First-principles data

Compound, Symmetry, experiment, Method, Magnetic moment [μ_B/atom]
LaCrFeC2, I-4m2, -, DFT-r2SCAN, 0.54
UPbNa2Cl8, P2/m, -, r²SCAN+U, 0.17
ZnCo3B2, C2/m, -, DFT-r2SCAN, 0.00
CuCo8Zr3, R3m, -, DFT-r2SCAN, 0.80
Mg7Zr, P-6m2, -, DFT-r2SCAN, 0.12
Pt15Mn4Nb, P4/mmm, -, DFT-r2SCAN, 0.95
Gd4Te3Se4, C2/m, -, r²SCAN+rVV10, 0.00
LaS (lanthanum monosulfide), P6_3/mmc, -, r²SCAN+rVV10, 0.00
IrH7F12, C2/m, -, r²SCAN+rVV10, 0.00
Sn3CoY3, C2/m, -, DFT-r2SCAN, 0.00
Zn2K3F8, R-3m, -, DFT-r2SCAN, 0.08
Mn3Cu3Te2O16, Cm, -, r²SCAN+U, 0.08
Na2CaNpTe4, P2/m, -, r²SCAN+rVV10, 0.00
Zr2Ge, Pnma, -, DFT-r2SCAN, 0.23
CoFe2P, I-4, -, DFT-r2SCAN, 1.51
MnHf2, Fd-3m, -, DFT-r2SCAN, 0.00
MnPd3Au2, Cmmm, -, DFT-r2SCAN, 0.81
PuSrBa2O6, P2_1/c, -, DFT-r2SCAN, 0.00
AlNiY2O6, P2_1/c, -, r²SCAN+U, 0.10
GdNaGe2O6, C2/c, -, DFT-r2SCAN, 0.00
Ru3YbBa4O12, Cm, -, DFT-r2SCAN, 0.00
Al9Fe3Y, C2/m, -, DFT-r2SCAN, 0.37
CsV3[BP2O8(OH)2]2·2H2O, C2/m, -, r²SCAN+U, 0.15
SnCoMn2, Imm2, "SnCoMn2 (F-43m): saturation moment per atom 0.745 μB (polycrystal, 5 K, SQUID)", DFT-r2SCAN, 0.00